First-principles data

Crystal	Space group	Case	Functional	net magnetization [μB per atom]	measured
rhombohedral CuB2SiO6	R-3	-	AM05+SOC	0.10	-
MgNiGaO4	Imma	+1% biaxial strain in the (100) plane, other dimensions held	BEEF-vdW	0.14	-
FeNi	R-3m	-	DFT-PBEsol	1.57	FeNi (alloy, Fm-3m): saturation moment per atom = 1.64 μB (magnetic induction)
orthorhombic Zn4FeRu	Pmmm	-	DFT (LDA)	0.30	-
tetragonal Mn2BaAs2	I4/mmm	-	AM05	0.00	-
hexagonal SnMn3	P63/mmc	+3.6% shear strain between [0001] and [1-100]	DFT-PBEsol	1.25	-
monoclinic VSi4C4Sn	Cm	on the lattice of PbSi4C4Sn	DFT-PBEsol	0.10	-
TlCrO2Cl2	Pmm2	spins alternating (001) planes	PBE0	0.00	-
FeCo2Ga	Fm-3m	-	mBEEF	1.26	saturation moment per atom = 1.3 μB (low temperature compared to Tc, SQUID magnetometry)
tetragonal ScGdSi	I4/mmm	+1.5% biaxial strain in the (001) plane	DFT-r2SCAN	2.69	-
cubic FeLiCs2C6N6	Fm-3m	-	DFT-r2SCAN	0.06	-
orthorhombic CoIr5	Amm2	spins up-up-down-down	LDA (VWN)	0.00	-